First-principles data

compound	symmetry	system	theory	remark	result	lab value
c-BAs	-	under biaxial strain of +3% in the (001) plane, other dimensions fixed	PBEsol	-	⟨dNN⟩ 2.110 Å; shortest B nearest-neighbour distance 2.110 Å; distance from B to its farthest first-shell neighbor 2.110 Å	-
IrPtAg2	P4/mmm	-	RPBE	-	V/N 17 Å³/atom	-
rock-salt NaF	Fm-3m, No. 225	-3% uniaxial deformation along [110], cell otherwise fixed	PET-OMat-S+D3(BJ) (machine-learned potential)	-	strain energy per atom 3.485 meV/atom; uniaxial tensile stress (negative in compression) -3.138 GPa	-
zinc-blende SiC	-	+1.5% biaxial strain parallel to (110)	LDA	-	V/N 10 Å³/atom	unstrained SiC (F-43m): volume = 10.35 Å³/atom (diffraction)
TaAl5	P6_322, No. 182	-	LDA (VWN)	-	computed electronic band gap 0.0 eV	-
GaAs	-	+2.25% shear deformation between [110] and [001]	PBEsol	-	lowest q = 0 optical phonon frequency ν_opt (minus sign if imaginary) 264.6 cm⁻¹; direction-averaged lattice contribution to the thermal conductivity at room temperature 35.82 W m-1 K-1; direction-averaged lattice contribution to the thermal conductivity at room temperature with every element isotopically pure 36.55 W m-1 K-1	unstrained GaAs (F-43m): thermal conductivity = 46 W/(m K) (typical value)
CuAl2-type AgIn2	-	-	r²SCAN	-	resistivity ρ at 300 K 14 μΩ·cm	-
Li5Sn2	R-3m, No. 166	-	PW91	-	V/N 18 Å³/atom	volume = 18.37 Å³/atom (diffraction)
L12 LuPt3	Pm-3m	-	r²SCAN	-	lowest q = 0 optical phonon frequency ν_opt (minus sign if imaginary) 117.2 cm⁻¹; electron-phonon coupling strength λ 0.316; electron MFP at room temperature 10.38 nm	-
B2 NiAl	Pm-3m, No. 221	-	PBEsol	-	bulk elastic modulus 173 GPa	bulk modulus = 166 GPa
TaWTi2	F-43m, No. 216	-	PBEsol	-	computed electronic band gap 0.0 eV	-
ilmenite-type MgGeO3	R-3, No. 148	under 8 GPa pressure	LDA	-	computed electronic band gap 4.6 eV	MgGeO3 (Pbca) at ambient pressure: optical gap = 5.68 eV (polycrystal, 295 K, diffuse reflectance)
TaAgCuAl	P4mm, No. 99	-	r²SCAN	-	V/N 15 Å³/atom	-
MgCN2	R-3m, No. 166	-	PBEsol	-	reciprocal of the direction-averaged inverse hole effective mass 1.173 mₑ	-
ordered GaP0.5As0.5	R-3m, No. 166	-	r²SCAN	-	heat of formation 0.0 eV/atom	-
B33 ZrNi	Cmcm, No. 63	-	PBEsol	-	electronic DOS in a window of about ±0.2 eV centered on the Fermi energy 0.684 states/eV per atom; Fermi velocity averaged over the Fermi surface 3.144 10⁵ m/s; unscreened plasma energy averaged over polarisation directions 3.710 eV; (ρλ)_avg over directions 14.28 10⁻¹⁶ Ω m²	-
Mo	-	-	PW91+SOC	-	electronic DOS in a window of about ±0.2 eV centered on the Fermi energy 0.625 states/eV per atom; Fermi velocity averaged over the Fermi surface 7.949 10⁵ m/s	-
zinc-blende ZnS	F-43m, No. 216	+1.5% biaxial strain parallel to (001)	TPSS	-	effective mass of electrons 0.18 mₑ	unstrained ZnS (cubic, F-43m): electron mass = 0.34 m_e
ordered GaP0.25As0.75	P-43m, No. 215	-	PBEsol	-	a-axis lattice constant 5.606 Å; ρ_calc 5.040 g/cm^3; ⟨dNN⟩ 2.405 Å	-
D019 ZrNi3	P63/mmc	-	PBEsol	-	heat of formation -0.5 eV/atom	-
rhombohedral Al4C3	R-3m, No. 166	-	PBEsol	-	V/N 11 Å³/atom	volume = 11.42 Å³/atom (diffraction)
AuCu3-type YIn3	-	under biaxial strain of -4.5% in the (001) plane, other dimensions fixed	PBEsol	doubtful	Fermi velocity averaged over the Fermi surface 6.671 10⁵ m/s	-
ordered Cd0.5Hg0.5S	P-4m2, No. 115	-	PET-OMAD-S (machine-learned potential)	-	arithmetic mean of the Voigt and Reuss shear moduli 15.75 GPa; modulus of elasticity (Hill average) 43.41 GPa; maximum zone-centre phonon frequency ω_max of the modelled cell 277.0 cm⁻¹; enthalpy of mixing ΔH_mix from the F-43m end members HgS and CdS 2.903 meV/atom; Poisson's ratio νH in the Hill approximation 0.378; polycrystalline longitudinal elastic wave velocity vl 3.583 km/s	-
ordered Sn0.5Si0.5O2	I-4, No. 82	ε_[001] = -1.2%, uniaxial	PBEsol	-	strain energy per atom 0.231 meV/atom; uniaxial tensile stress (negative in compression) -0.254 GPa	-